Calculated properties

Ba2Bi2O5 (P21/c) was studied in r2SCAN meta-GGA, where its lattice constant a equals 7.416 Å, its unit-cell edge length b equals 7.543 Å, its c-axis lattice parameter equals 6.169 Å, its crystal density equals 7.560 g/cm^3, its mean nearest-neighbour (NN) spacing equals 2.207 Å and its angle between the a and c axes of the conventional cell equals 100.4 °. When it is measured, a = 7.341, b = 7.579, c = 6.072 Å (synchrotron X-ray and neutron powder diffraction, on the paper's own axes).
Within r2SCAN meta-GGA, BaAl2Se2Te2 (Cccm) is found to have a lattice constant a of 6.520 Å, a unit-cell edge length b of 11.89 Å, a c-axis lattice parameter of 11.93 Å, a crystal density of 4.341 g/cm^3, a mean nearest-neighbour (NN) spacing of 2.625 Å and an average distance d_avg from Al to the 4 nearest atoms of 2.519 Å.
Within r2SCAN meta-GGA, monoclinic ThCdK2Te4 (P2/m, #10) is found to have a lattice constant a of 7.901 Å, a unit-cell edge length b of 4.530 Å, a c-axis lattice parameter of 8.655 Å, a crystal density of 5.290 g/cm^3, a mean nearest-neighbour (NN) spacing of 3.188 Å and an angle between the a and c axes of the conventional cell of 109.0 °.
rhombohedral ordered Hg0.6Zn0.4Se (R3m, #160) was studied in DFT (PBEsol), where its lattice constant a equals 4.182 Å, its c-axis lattice parameter equals 51.79 Å, its crystal density equals 7.158 g/cm^3 and its mean nearest-neighbour (NN) spacing equals 2.537 Å.
LiRhF4 (Cmmm) (+2.4% uniaxial strain along [010]) was studied in HSE06 hybrid DFT, where its lattice constant a equals 6.447 Å, its unit-cell edge length b equals 7.213 Å, its c-axis lattice parameter equals 3.031 Å, its crystal density equals 4.379 g/cm^3, its mean nearest-neighbour (NN) spacing equals 1.970 Å and its shortest F nearest-neighbour distance equals 1.955 Å.
trigonal Mo2Ti2S5Te3 (P3m1, #156) (+1.5% [1-100] uniaxial strain) was studied in r²SCAN+D3(BJ), where its lattice constant a equals 3.404 Å, its c-axis lattice parameter equals 25.79 Å, its crystal density equals 5.391 g/cm^3, its mean nearest-neighbour (NN) spacing equals 2.494 Å, its shortest Mo nearest-neighbour distance equals 2.426 Å and its longest center-to-vertex distance in the Mo coordination polyhedron equals 2.722 Å.
monoclinic CuMgKS2 (P2/c, #13) (at a pressure of 4.5 GPa) was studied in r2SCAN meta-GGA, where its lattice constant a equals 7.156 Å, its unit-cell edge length b equals 5.347 Å, its c-axis lattice parameter equals 5.858 Å, its crystal density equals 3.104 g/cm^3, its mean nearest-neighbour (NN) spacing equals 2.391 Å and its shortest Mg nearest-neighbour distance equals 2.429 Å.
Within r2SCAN meta-GGA, tetragonal Al2IrRu3Ti2 (P4/mmm, #123) is found to have a lattice constant a of 3.030 Å, a c-axis lattice parameter of 12.09 Å, a crystal density of 9.653 g/cm^3 and a mean nearest-neighbour (NN) spacing of 2.614 Å.
Within DFT (PBEsol), rhombohedral SnAg2GeBr6 (R3, #146) is found to have a lattice constant a of 7.153 Å, a c-axis lattice parameter of 19.50 Å, a crystal density of 5.110 g/cm^3 and a mean nearest-neighbour (NN) spacing of 2.736 Å.
Within r2SCAN meta-GGA, monoclinic Ag3CdPt6 (Pm, #6) ((010) in-plane biaxial strain of +2.25%) is found to have a lattice constant a of 4.941 Å, a unit-cell edge length b of 2.763 Å, a c-axis lattice parameter of 12.16 Å, a crystal density of 16.22 g/cm^3, a mean nearest-neighbour (NN) spacing of 2.763 Å and a shortest Cd nearest-neighbour distance of 2.763 Å.
Within r2SCAN meta-GGA, hexagonal Ru3W (P6_3/mmc, #194) is found to have a lattice constant a of 5.469 Å, a c-axis lattice parameter of 4.338 Å, a crystal density of 14.39 g/cm^3, a mean nearest-neighbour (NN) spacing of 2.683 Å and a minimum nearest-neighbour distance for W of 2.683 Å.
CsRbCa2P2 (P4mm) was studied in r2SCAN meta-GGA, where its lattice constant a equals 5.073 Å, its c-axis lattice parameter equals 7.944 Å, its crystal density equals 2.928 g/cm^3 and its mean nearest-neighbour (NN) spacing equals 3.119 Å.
monoclinic SnPb5Te6 (C2/m, #12) ((100) in-plane biaxial strain of +0.75%) was studied in HSE06 hybrid DFT, where its lattice constant a equals 7.906 Å, its unit-cell edge length b equals 13.87 Å, its c-axis lattice parameter equals 8.011 Å, its crystal density equals 7.714 g/cm^3, its mean nearest-neighbour (NN) spacing equals 3.229 Å and its shortest Te nearest-neighbour distance equals 3.208 Å.
Within r2SCAN meta-GGA, cubic AlAs (Pa-3, #205) is found to have a lattice constant a of 6.970 Å, a crystal density of 3.998 g/cm^3, a mean nearest-neighbour (NN) spacing of 2.409 Å and an average distance d_avg from As to the 4 nearest atoms of 2.489 Å. In experiments on AlAs (zincblende, F-43m), the density is 3.76 g/cm³ (calculated from lattice parameter).
monoclinic NiV2 (C2/m, #12) was studied in r2SCAN meta-GGA, where its lattice constant a equals 3.832 Å, its unit-cell edge length b equals 3.243 Å, its c-axis lattice parameter equals 6.165 Å, its crystal density equals 7.327 g/cm^3, its mean nearest-neighbour (NN) spacing equals 2.491 Å and its average distance d_avg from Ni to the 12 nearest atoms equals 2.564 Å.
Within r²SCAN+D3(BJ), monoclinic Sn2S2SeTe (Pm, #6) is found to have a lattice constant a of 6.235 Å, a unit-cell edge length b of 3.826 Å, a c-axis lattice parameter of 6.601 Å, a crystal density of 5.357 g/cm^3, a mean nearest-neighbour (NN) spacing of 2.672 Å and an average distance d_avg from Sn to the 6 nearest atoms of 2.704 Å.
tetragonal AuMoTi2 (P4/mmm, #123) was studied in r2SCAN meta-GGA, where its lattice constant a equals 3.233 Å, its c-axis lattice parameter equals 6.215 Å, its crystal density equals 9.936 g/cm^3 and its mean nearest-neighbour (NN) spacing equals 2.734 Å.
Ag2ZnSiS2Te2 (Fmm2) was studied in r2SCAN meta-GGA, where its lattice constant a equals 7.855 Å, its unit-cell edge length b equals 8.345 Å, its c-axis lattice parameter equals 12.30 Å, its crystal density equals 5.178 g/cm^3, its mean nearest-neighbour (NN) spacing equals 2.385 Å and its average distance d_avg from Te to the 4 nearest atoms equals 2.682 Å.
Within r2SCAN meta-GGA, hexagonal LiAgNaSb (P6_3mc, #186) ((0001) in-plane biaxial strain of -0.5%) is found to have a lattice constant a of 4.784 Å, a c-axis lattice parameter of 8.804 Å, a crystal density of 4.941 g/cm^3, a mean nearest-neighbour (NN) spacing of 2.859 Å, a shortest Na nearest-neighbour distance of 2.904 Å and a longest center-to-vertex distance in the Na coordination polyhedron of 3.675 Å.
Within r2SCAN meta-GGA, tetragonal ZnCd2Se2Te (I-4m2, #119) is found to have a lattice constant a of 4.318 Å, a c-axis lattice parameter of 18.42 Å, a crystal density of 5.569 g/cm^3 and a mean nearest-neighbour (NN) spacing of 2.606 Å.
Within r2SCAN meta-GGA, WB2 (Cmmm) is found to have a lattice constant a of 3.001 Å, a unit-cell edge length b of 5.203 Å, a c-axis lattice parameter of 3.361 Å, a crystal density of 13.00 g/cm^3, a mean nearest-neighbour (NN) spacing of 1.959 Å and an average distance d_avg from W to the 12 nearest atoms of 2.414 Å. Experiment gives WB2 (hexagonal) a density of 12.75 g/cm³.
Within r2SCAN meta-GGA, orthorhombic MoTiSi2 (Pmn2_1, #31) is found to have a lattice constant a of 3.942 Å, a unit-cell edge length b of 6.045 Å, a c-axis lattice parameter of 4.835 Å, a crystal density of 5.765 g/cm^3 and a mean nearest-neighbour (NN) spacing of 2.508 Å.
tetragonal Al3Co4Ge (P4/mmm, #123) ((001) in-plane biaxial strain of -1%) was studied in DFT (PBEsol), where its lattice constant a equals 2.808 Å, its c-axis lattice parameter equals 11.45 Å, its crystal density equals 7.161 g/cm^3, its mean nearest-neighbour (NN) spacing equals 2.430 Å, its shortest Co nearest-neighbour distance equals 2.419 Å and its longest center-to-vertex distance in the Co coordination polyhedron equals 2.914 Å.
rhombohedral ordered Ge0.4375Si0.5625 (R3m, #160) was studied in r2SCAN meta-GGA, where its lattice constant a equals 3.916 Å, its c-axis lattice parameter equals 76.71 Å, its crystal density equals 3.723 g/cm^3 and its mean nearest-neighbour (NN) spacing equals 2.384 Å.
Ca4La4IrRu (I4/mmm) (+1% biaxial strain in the (001) plane) was studied in r2SCAN meta-GGA, where its lattice constant a equals 7.941 Å, its c-axis lattice parameter equals 11.75 Å, its crystal density equals 4.524 g/cm^3, its mean nearest-neighbour (NN) spacing equals 3.048 Å, its shortest Ru nearest-neighbour distance equals 2.772 Å and its longest center-to-vertex distance in the Ru coordination polyhedron equals 2.958 Å.
Ca2ZrO4 (Pbam) was studied in r2SCAN meta-GGA, where its lattice constant a equals 5.716 Å, its unit-cell edge length b equals 9.854 Å, its c-axis lattice parameter equals 3.289 Å, its crystal density equals 4.220 g/cm^3 and its mean nearest-neighbour (NN) spacing equals 2.174 Å.
rhombohedral Al2In3NP4 (R3m, #160) was studied in r2SCAN meta-GGA, where its lattice constant a equals 3.926 Å, its c-axis lattice parameter equals 48.01 Å, its crystal density equals 4.168 g/cm^3 and its mean nearest-neighbour (NN) spacing equals 2.301 Å.
orthorhombic SnGe5 (Imm2, #44) ((010) in-plane biaxial strain of +4.5%) was studied in r2SCAN meta-GGA, where its lattice constant a equals 4.302 Å, its unit-cell edge length b equals 12.15 Å, its c-axis lattice parameter equals 6.097 Å, its crystal density equals 5.022 g/cm^3, its mean nearest-neighbour (NN) spacing equals 2.527 Å and its shortest Ge nearest-neighbour distance equals 2.492 Å.
Within HSE06 hybrid DFT, Ba3SrTa2O9 (P-3m1) is found to have a lattice constant a of 5.943 Å, a c-axis lattice parameter of 7.625 Å, a crystal density of 7.158 g/cm^3 and a mean nearest-neighbour (NN) spacing of 2.172 Å. As measured, it has a = 5.95, c = 7.47 Å (powder).
Within r2SCAN meta-GGA, tetragonal ordered In0.6Al0.4P (I-4m2, #119) is found to have a lattice constant a of 4.050 Å, a c-axis lattice parameter of 28.70 Å, a crystal density of 3.904 g/cm^3 and a mean nearest-neighbour (NN) spacing of 2.467 Å.
Within DFT (PBEsol), tetragonal Co3Pd2 (I4/mmm, #139) is found to have a lattice constant a of 2.620 Å, a c-axis lattice parameter of 17.77 Å, a crystal density of 10.61 g/cm^3, a mean nearest-neighbour (NN) spacing of 2.498 Å and an average distance d_avg from Pd to the 12 nearest atoms of 2.672 Å.
Within r2SCAN meta-GGA, cubic In4Co (Pm-3m, #221) is found to have a lattice constant a of 4.953 Å, a crystal density of 7.080 g/cm^3 and a mean nearest-neighbour (NN) spacing of 2.682 Å.